Calculated properties

| compound | space group | functional | remark | ΔEf [eV per atom] | expt. |
|---|---|---|---|---|---|
| tetragonal rutile SnO₂ | - | vdW-DF-cx | doubtful: it includes the strain energy of another functional's geometry | -1.6 | formation enthalpy = -577.6 kJ/mol (tetragonal, 298.15 K) |
| GaAl₅PN₅ | Cm | SevenNet-l3i5 (machine-learned potential) | - | -1.0 | - |
| Al₆As₄SbP | Cm | PET-OMat-S (machine-learned potential) | - | -0.4 | - |
| 3C-SiC | F-43m | DFT (r2SCAN) | doubtful: it includes the strain energy of another functional's geometry | -0.4 | formation enthalpy = -62.7 kJ/mol (3C, 298 K) |
| PtPdNi2Si2 | P3m1 | MACE-MPA-0 (machine-learned potential) | - | -0.5 | - |
| ordered Sn₀.₅Ge₀.₅Se | Cmc2₁ | PET-OMat-S (machine-learned potential) | - | -0.3 | - |
| CdZn₂F₂Br₄ | I4/mmm | DFT (r2SCAN) | doubtful: it includes the strain energy of another functional's geometry | -1.5 | - |
| CrB-type NiB | - | DFT (PBEsol) | doubtful: it includes the strain energy of another functional's geometry | -0.3 | formation enthalpy = -46 kJ/mol (quoted from thermochemical reference data) |